{"formula": "Na2In2GeS6", "sg": "Cc", "case": "ε_[100] = +1.5%, uniaxial", "xc": "PET-OMAD-S (machine-learned potential)", "volume [Å³/atom]": 25.3, "experimental value": "unstrained Na2In2GeS6 (Cc): volume 25.07 Å³/atom (293 K, diffraction)"}